Simulation summary

Pd2PtV3 in P4/mmm / GW (G0W0 from PBE) / computed energy band gap 0.00 eV
NaCl-type mercury selenide / SevenNet-l3i5 (machine-learned potential) / V/N 24.6 Å3/atom; vs observed: HgSe (F-43m): volume 27.98 Å³/atom (diffraction)
O3SnZr in P4mm, uniaxially strained by +0.5% along [110] / rSCAN / harmonic mean of the directional hole effective masses 0.546 m_0
AgIn in P4mm, Cmm2 symmetry before relaxation / r2SCAN / density of electronic states g(E) within roughly 0.2 eV on either side of the Fermi level 0.377 states/eV per atom / relative total energy (P4mm phase taken as zero) -0.960 meV atom⁻¹
Hg3Se4Te2Zn3 in P3m1 / r2SCAN / V/N 28.0 Å3/atom
Ca3Pt4Y in I4/mmm, uniaxially strained by +1.5% along [001], zero transverse strain / optB88-vdW / density of electronic states g(E) within roughly 0.2 eV on either side of the Fermi level 0.312 states/eV per atom
C2H4N4 in P21/c / optB88-vdW (remark: doubtful) / electron effective mass 1.47 m_0
BeMnS4Zn2 in I-42m / PET-OMat-S (machine-learned potential) (remark: without LO-TO splitting) / maximum zone-center phonon frequency (no LO-TO splitting) 493 cm^-1
InGa3Al4As8 in C2, at 1.5 GPa / r2SCAN / V/N 23.0 Å3/atom
AsInS2 in R3m / PET-OMAD-S (machine-learned potential) (remark: doubtful: it relaxed to a cell whose proportions differ from the given one's by over 8%) / lowest optical phonon frequency at Γ (imaginary shown as negative) 47.82 cm^-1
GeLi2RaSe4 in I-42m, uniaxially strained by -2.4% along [100] / PBEsol / electron effective mass 0.39 m_0
AsSc3Te5Y3 in Cm / PET-MAD-S 1.6 (machine-learned potential) (remark: without LO-TO splitting) / maximum zone-center phonon frequency (no LO-TO splitting) 249 cm^-1